AuGaSe2 in P42/m, no. 84, +2% (110) biaxial strain by HSE06 => calculated energy gap 3.28 eV
Al3GeSr2 in R-3m, no. 166, cell parameters taken from Sr2Al3Sn by HSE12s => calculated energy gap 0.00 eV
BiPb2Sr in P4/mmm, no. 123, biaxially strained by +1.6% in the (110) plane, cell otherwise fixed by LDA (VWN) => calculated energy gap 0.00 eV
Al2BaSe4 in I4/m, no. 87 by LDA => calculated energy gap 2.62 eV
Sb2SnTi6 in P-62m, no. 189 by r2SCAN-L => calculated energy gap 0.00 eV
B6InTi2 in R-3m, no. 166 by r2SCAN => calculated energy gap 0.00 eV
DyRuSi3 in I4mm, no. 107 by HSE12s => calculated energy gap 0.00 eV
MgAgAl4 in C2/m, +2.4% biaxial strain in the (001) plane by mBEEF => calculated energy gap 0.00 eV
Al2AsBP2 in P3m1, no. 156, -0.5% (10-10) biaxial strain by GW (G0W0@r2SCAN) => calculated energy gap 1.87 eV
cubic mercury telluride in F-43m, no. 216, +2% uniaxial strain parallel to [111] by HSEsol => calculated energy gap 0.00 eV; vs experiment: unstrained HgTe (F-43m): band gap 0 eV (a semimetal, at an unstated temperature)
BaFNaS in P4/nmm, no. 129, +3.6% strain along the [001] axis, no transverse cell relaxation by AM05 => calculated energy gap 3.09 eV
Ta2CrCo3 in R-3m by PBEsol => calculated energy gap 0.00 eV
AsCs2F6Rb in Fm-3m, no. 225 by LDA => calculated energy gap 4.26 eV
Nb2PSi in P4mm, no. 99 by HSE12s => calculated energy gap 0.00 eV
alpha-oxygen in C2/m, no. 12 by HSE06+D3(BJ) => calculated energy gap 4.65 eV
SrTe in P63/mmc, at 1.5 GPa by DD-r2SCANH => calculated energy gap 3.13 eV; vs experiment: SrTe (Fm-3m) at ambient pressure: smallest direct gap 3.6 eV (optical spectroscopy)